Simulation summary

cubic perovskite O3SrTi, at 7.5 GPa | DFT-PBEsol | volume: 11.4 Å³/atom; vs experimental value: O3SrTi (Pm-3m) at ambient pressure: volume 11.91 Å³/atom (diffraction)
monoclinic Al2GaIn5N8 (Cm) | DFT-PBEsol | volume: 13.6 Å³/atom
cubic GeSi4Sn3 (P-43m) | DFT-PBEsol | volume: 25.5 Å³/atom
tetragonal FeNbO6Pb2 (P4/mmm) | DFT-PBEsol | volume: 12.4 Å³/atom
cubic GeLi3 (Fm-3m) | RPBE | volume: 15.6 Å³/atom
monoclinic NbO4Y (P21), -1% biaxial strain in the (001) plane | DFT-r2SCAN | volume: 11.8 Å³/atom; vs experimental value: unstrained NbO4Y (C2/c): volume 12.22 Å³/atom (diffraction)
trigonal AlAsGaN (P3m1) | DFT-PBEsol | volume: 16.1 Å³/atom
rhombohedral As2Ga5P3 (R3m) | PET-OMat-S (machine-learned potential) | volume: 22.0 Å³/atom
orthorhombic Co5Ru (Amm2) | DFT-PBEsol | volume: 10.8 Å³/atom
CInNb2 MAX phase | DFT-PBEsol | volume: 15.4 Å³/atom
B2 MnNi | RPBE | volume: 12.9 Å³/atom; vs experimental value: volume 13.23 Å³/atom (diffraction)
matlockite-type BrFSr (P4/nmm), -3% uniaxial strain along [110] | CHGNet 0.3.0+D3(BJ) (machine-learned potential) | volume: 21.9 Å³/atom
Li3N (P6/mmm), +2% biaxial strain in the (0001) plane | MACE-MPA-0 (machine-learned potential) | volume: 11.4 Å³/atom; vs experimental value: unstrained Li3N (P6/mmm): volume 11.36 Å³/atom (diffraction)
TaMo3As4 (P-6m2), +2% uniaxial strain along [0001] | DFT-PBEsol | volume: 16.2 Å³/atom
monoclinic Ge2N4Sn (P21/m), -1.5% biaxial strain in the (100) plane | MACE-MPA-0 (machine-learned potential) | volume: 13.9 Å³/atom
tetragonal Ba2O8Si2Ti (P4bm), +1.5% biaxial strain in the (001) plane | MACE-MPA-0 (machine-learned potential) | volume: 15.5 Å³/atom; vs experimental value: unstrained Ba2O8Si2Ti (P4bm): volume 14.57 Å³/atom (diffraction)